Computed values

Crystal & Symmetry & System & Theory & V/N [Å3/atom] & experimental value \\
\hline
MoV2O8 & Cmm2 & +2% (001) biaxial strain & PBEsol & 13.1 & unstrained MoV2O8 (Cmm2): volume 13.18 Å³/atom (diffraction) \\
Zn3PbSe2Te2 & Amm2 & - & PET-OMAD-S (machine-learned potential) & 27.4 & - \\
Ag4HfSc & P4/mmm & - & HSE06 & 18.7 & - \\
copper germanium sulfide & Imm2 & - & r2SCAN+rVV10 & 18.1 & - \\
Mo3TiN4 & P-6m2 & - & PBEsol & 9.7 & - \\
PdPtRhTa & I-4m2 & - & PBEsol & 14.9 & - \\
RuCaBa2Se6 & I4/m & - & mBEEF & 28.0 & - \\
Sn3As2S6 & P-3 & - & LDA & 23.9 & - \\
InNi4Lu & F-43m & - & r²SCAN & 13.8 & - \\
HgSnS2 & P3m1 & under uniaxial strain of +1.5% in the [11-20] direction & HSE06 & 30.5 & - \\
C11b PdTi2 & - & - & rev-vdW-DF2 & 15.9 & volume 16.00 Å³/atom (diffraction) \\
Tl2SiSe3 & P-1 & - & r2SCAN+rVV10 & 28.5 & - \\
Zn3La2Ge & Pmm2 & - & r²SCAN & 23.5 & - \\
Ga4NAs2P & P3m1 & - & SCAN+rVV10 & 19.0 & - \\
Rb2HOBr & P21/m & under uniaxial strain of +0.5% in the [001] direction & rMS-RPBEl & 30.8 & - \\
Rh3Hf2Y & P4/mmm & - & HSE06 & 18.3 & - \\
Ti3Te2 & I4/mmm & - & rVV10 & 22.5 & - \\
ZrV4W & F-43m & - & PBEsol & 14.8 & - \\
HfW2C2 & C2/m & - & SG4 & 12.1 & - \\
Mo3TiB4 & Pmm2 & - & r2SCAN+SOC & 10.3 & - \\
Sc4N2SbTe & P-6m2 & - & r²SCAN & 17.1 & - \\
Al3InP3N & P3m1 & - & MACE-MPA-0 (machine-learned potential) & 19.5 & - \\
ZrSnCl6 & R-3 & under uniaxial strain of +1.6% in the [0001] direction & HSE06 & 29.3 & - \\
cubic inverse perovskite Sr3SiO & - & - & SevenNet-l3i5 (machine-learned potential) & 26.2 & Sr3SiO (Pnma): volume 25.54 Å³/atom (diffraction) \\